Simulation summary

[DFT (r2SCAN)] Mo₃N₂ [Immm, no. 71]: shear modulus μ = 164 GPa, modulus of elasticity in tension = 425 GPa
[DFT (r2SCAN)] Co₂In₅Zr₄ [P2/m, no. 10], (100) surface: WF = 4.48 eV
[DFT (r2SCAN)] Dy2MgTiO6 [P21/c]: bulk elastic modulus = 182 GPa
[B3LYP] Be₁₅HgSe₃₂Zn₁₆ [I4̄, no. 82]: cell volume per atom = 21.0 Å^3/atom
[r²SCAN+rVV10] Ge₃ScTe₆ [P2₁/m, no. 11]: calculated E_gap = 0.00 eV
[r²SCAN+rVV10] CoPb₃₁Se₃₂ [P4/mmm, no. 123]: net spin moment = 0.00 μ_B/atom
[DFT (LDA)] O₂Sc₅ [C2/m, no. 12]: net spin moment = 0.00 μ_B/atom
[DFT (r2SCAN)] Sc6Ni24Ge12B [P2/m], no spin: theoretical density = 7.53 g/cm3, energy of cohesion = 4.85 eV per atom, DOS at E_F = 0.686 per eV per atom
[r²SCAN+U] dolomite-type B₂MnO₆Sn: theoretical density = 4.77 g/cm3, formation energy with respect to competing phases = -22 meV atom⁻¹ [experiment: density = 4.81 g/cm³ (tusionite)]
[hybrid DFT (HSE06)] Ho₂O₆W [P2/c, no. 13] (remark: 4f levels left out): calculated lowest direct bandgap = 4.84 eV
[DFT (r2SCAN)] Ag₂GeHgS₂Se₂ [C2, no. 5], (110) surface: E_surf = 0.29 J m⁻²
[DFT (r2SCAN)] Nb2MoGaC2 [P63/mmc], neutral Ga vacancy, Ga-rich: formation energy = 1.97 eV
[DFT (r2SCAN)] GeHgK₂Te₄ [I4̄2m, no. 121], neutral tellurium vacancy, Te-rich: formation energy = 1.15 eV
[DFT (r2SCAN)] CrNi12Zn3 [P4/mmm], (114) surface: E_surf = 1.99 J m⁻²
[DFT (r2SCAN)] manganese distannide (MnSn₂) [I4/mcm, no. 140]: cell volume per atom = 21.2 Å^3/atom [experiment: volume = 19.94 Å³/atom (157 K, diffraction)]
[DFT (r2SCAN)] CrB-type tantalum monoboride, species: O2: energy release (−ΔE) on reactive uptake of O₂ = 7.90 eV per molecule, first-step O₂ uptake by mass = 33.4 %
[r²SCAN+rVV10] dithallium tritelluride (Tl₂Te₃) [C2/c, no. 15]: cell volume per atom = 33.4 Å^3/atom [experiment: Tl2Te3 (Cc): volume = 32.91 Å³/atom (diffraction)]
[DFT (r2SCAN)] Pd4Pt3 [C2/m]: calculated E_gap = 0.00 eV
[DFT (r2SCAN)] Cu₂Hg₃S₄ [P2₁/c, no. 14]: theoretical density = 6.91 g/cm3, formation energy with respect to competing phases = 67 meV atom⁻¹, energy of cohesion = 2.50 eV per atom
[hybrid DFT (HSE06)] AgHg2GaS4 [I-42m]: calculated lowest direct bandgap = 1.22 eV, calculated E_g^SOC = 1.22 eV
[DFT (r2SCAN)] HfTaAs [Pnma]: formation energy from the elements = -0.80 eV per atom
[DFT (r2SCAN)] xenotime yttrium orthophosphate: theoretical density = 4.25 g/cm3, energy of cohesion = 6.45 eV per atom [experiment: density = 4.307 g/cm³ (xenotime (zircon type), 299 K, X-ray density, X-ray diffraction)]
[r²SCANh] Ba₈CdO₂₄Zn₁₅ [Fmm2, no. 42]: net spin moment = 0.00 μ_B/atom
[DFT (r2SCAN)] FeNb₆Rh [Pm3̄, no. 200], (211) surface: WF = 3.94 eV